Lattice constant a: calculated and measured

EuRh3Ge7 (R-3c): calculated: PBE+U 7.986 Å | measured: 7.892 Å (single crystal, single-crystal X-ray diffraction)
Li3SmBi2 (P-3m1): calculated: DFT (PBEsol) 4.681 Å | measured: 4.64 Å (200 K, diffraction)
Ba2ZnOsO6 (Fm-3m): calculated: DFT (PBE) 8.172 Å | measured: 8.098 Å (double perovskite)
NdAuAl4Ge2 (R-3m): calculated: DFT (PBE) 4.249 Å | measured: 4.226 Å (rhombohedral, triangular Nd layers, single crystal, hexagonal setting, X-ray diffraction)
trigonal Te (P3121): calculated: DFT (PBEsol) 4.314 Å; DFT (PBE) 4.51 Å; DFT-LDA 4.278 Å | measured: 4.457 Å (hexagonal (A8), 293 K); 4.457 Å (hexagonal); 4.458 Å (powder, X-ray diffraction reference card)
NaNbF6 (Fm-3m): calculated: hybrid DFT (HSE06) 8.395 Å | measured: 8.26 Å (powder X-ray diffraction); 8.28 Å (cubic, NaSbF6 type, X-ray diffraction)
GaSb-I: calculated: PBE0 6.131 Å; DFT (PBEsol) 6.112 Å; hybrid DFT (HSE06) 6.14 Å | measured: 6.096 Å (300 K); 6.1 Å (300 K); 6.096 Å (zincblende, 298 K); 6.12 Å (zincblende, 293 K)
D022 TiAl3 (I4/mmm): calculated: DFT (PBE) 3.846 Å; PBE0 3.81 Å; DFT (PBEsol) 3.817 Å | measured: 3.854 Å (DO22, powder diffraction)
LaFe2Si2 (I4/mmm): calculated: DFT (PBE) 4.055 Å; DFT (PBEsol) 4.009 Å | measured: 4.059 Å (powder X-ray diffraction)
hexagonal close-packed Ru: calculated: DFT (r2SCAN) 2.706 Å; DFT-LDA 2.676 Å; PBE0 2.684 Å | measured: 2.704 Å (diffraction); 2.704 Å (293 K); 2.7 Å; 2.704 Å (hcp, 298 K)
antifluorite Li2Te (Fm-3m): calculated: DFT (r2SCAN) 6.5 Å; DFT (PBEsol) 6.447 Å; PBE0 6.487 Å | measured: 6.51 Å (cF12)
LaCoPO (P4/nmm): calculated: DFT (PBEsol) 3.896 Å | measured: 3.966 Å (295 K, powder XRD); 3.968 Å (powder); 3.968 Å (295 K, powder XRD); 3.968 Å (powder XRD)
GdRu2Ge2 (I4/mmm): calculated: DFT (PBEsol) 4.212 Å | measured: 4.231 Å (CeAl2Ga2 type); 4.232 Å (single crystal, 300 K, single-crystal X-ray diffraction)
GdH3 (P63/mmc): calculated: DFT (PBEsol) 3.68 Å | measured: 3.73 Å (LaF3 type (tysonite)); 3.75 Å (Na3As type)
L12 Pd3Sn (Pm-3m): calculated: PBE0 3.997 Å; DFT (PBE) 4.039 Å; DFT (r2SCAN) 4.004 Å | measured: 3.976 Å (L1_2); 3.978 Å (ordered Cu3Au type); 3.975 Å; 3.97 Å (cubic (fcc))
Au9In4 (P-43m): calculated: DFT (r2SCAN) 9.942 Å | measured: 9.843 Å (diffraction); 9.82 Å (γ' (γ-brass type), idealised formula of phase with homogeneity range)